Computed values

Ta2Pd5Ir5 (space group P2/m), 1 + 1 superlattice; OFR2 (remark: doubtful: it includes the strain energy of another functional's geometry); formation energy -0.27 eV/atom
CdTi₂C (space group R3̄m, No. 166); PET-OMAD-S (machine-learned potential); formation energy -0.62 eV/atom
Lu4Sb2BiAs (space group R-3m), 1 + 1 superlattice; HSE; formation energy -1.25 eV/atom
ZnInAsSe (space group R3m, No. 160); GGA-PBEsol; formation energy -0.38 eV/atom
LiCo₂Si (space group Fm3̄m, No. 225); r²SCAN; formation energy -0.31 eV/atom
MgAs₂ (space group I4₁22, No. 98); SG4; formation energy -0.26 eV/atom
CuAl₄ (space group C2/m, No. 12); r²SCAN; formation energy -0.04 eV/atom
TiWCoAg (space group Pm, No. 6); BEEF-vdW (remark: doubtful: it includes the strain energy of another functional's geometry); formation energy 0.20 eV/atom
V₅Cu (space group P4/mmm, No. 123); PET-OMAD-S (machine-learned potential); formation energy 0.06 eV/atom
VPdAu (space group Pmmm, No. 47), 1/1 SL; GGA-PBEsol; formation energy -0.19 eV/atom
Ta₆AgAu (space group P4/mmm, No. 123), 2/2 SL; GGA-PBEsol; formation energy 0.07 eV/atom
CdTeSe₂ (space group C2/m, No. 12); revTPSS (remark: doubtful: it includes the strain energy of another functional's geometry); formation energy -0.22 eV/atom
ZnGePSb (space group Cc, No. 9); MS0 (remark: doubtful: it includes the strain energy of another functional's geometry); formation energy -0.07 eV/atom
Pt₂CuIn (space group I4/mmm, No. 139); TM (remark: doubtful: it includes the strain energy of another functional's geometry); formation energy -0.40 eV/atom
Ag₃Sn (space group Imm2, No. 44); rev-vdW-DF2 (remark: doubtful: it includes the strain energy of another functional's geometry); formation energy 0.01 eV/atom [expt.: Ag3Sn (Pmmn): formation enthalpy = -18.76 kJ/mol (298.15 K, solid-state EMF at 327-427 K)]
ordered Mo₀.₅W₀.₅Co₄Pt (space group P4̄m2, No. 115), 1/1 SL; PET-OMat-S (machine-learned potential); formation energy -0.03 eV/atom
rutile-type RuO₂; RPA@r²SCAN; formation energy -1.04 eV/atom [expt.: formation enthalpy = -305 kJ/mol (tetragonal, 298 K)]
ZrNbC (space group P3̄m1, No. 164), 4/4 SL; GGA-PBEsol; formation energy -0.58 eV/atom
RbAlP (space group C2/m, No. 12); HSE; formation energy -0.51 eV/atom
CaLaCu2Si2Ge2 (space group Amm2), 1 + 1 superlattice; WC (remark: doubtful: it includes the strain energy of another functional's geometry); formation energy -0.52 eV/atom
Be₄IrAl (space group F4̄3m, No. 216); PET-OMat-S (machine-learned potential); formation energy -0.59 eV/atom
NbFeCo₄ (space group F4̄3m, No. 216); mBEEF (remark: doubtful: it includes the strain energy of another functional's geometry); formation energy -0.10 eV/atom
AlS (space group I4/mmm, No. 139); r²SCAN; formation energy -0.83 eV/atom
WPt2Co (space group Ama2); optPBE-vdW (remark: doubtful: it includes the strain energy of another functional's geometry); formation energy -0.13 eV/atom